{"compound": "chalcopyrite CuAlSe2", "space_group": "I-42d", "system": "-1.5% biaxial strain in the (100) plane", "method": "HSE06 hybrid DFT", "calculated band gap [eV]": 2.35, "experimental value": "unstrained CuAlSe2 (I-42d): band gap 2.6 eV"}
{"compound": "YTaN2O", "space_group": "C2/m", "method": "DD-r²SCANH", "calculated band gap [eV]": 1.64, "experimental value": "YTaN2O (alloy, Pnma): band gap 2.1 eV (diffuse reflectance)"}
{"compound": "rhombohedral C3H12GaN", "space_group": "R3m", "system": "under an applied pressure of 8 GPa", "method": "HSE06+D3", "calculated band gap [eV]": 6.52}
{"compound": "tetragonal Rb2CdGeTe4", "space_group": "I-42m", "method": "r2SCAN meta-GGA", "calculated band gap [eV]": 0.97}
{"compound": "LaAgZn2", "space_group": "Fm-3m", "method": "HSE06 hybrid DFT", "calculated band gap [eV]": 0.00}
{"compound": "rhombohedral Sr6MoW3O18", "space_group": "R3", "method": "HSE06 hybrid DFT", "calculated band gap [eV]": 4.60}
{"compound": "monoclinic InLu5N6", "space_group": "C2/m", "method": "HSE06 hybrid DFT", "calculated band gap [eV]": 1.71}
{"compound": "phenanthrene (C14H10)", "method": "HSE06+D3", "calculated band gap [eV]": 3.71}
{"compound": "MgIn2Se4", "space_group": "P-42m", "method": "MS-B86bl", "calculated band gap [eV]": 1.45}
{"compound": "monoclinic Ni3Ag6In2", "space_group": "C2/m", "method": "r²SCAN+rVV10", "calculated band gap [eV]": 0.00}
{"compound": "orthorhombic strontium magnesium fluoride", "space_group": "Cmcm", "method": "r2SCAN meta-GGA", "calculated band gap [eV]": 7.40}
{"compound": "monoclinic OsS2Cl12", "space_group": "C2/m", "system": "lattice parameters set to OsS2Br12 values", "method": "HISS", "calculated band gap [eV]": 1.96}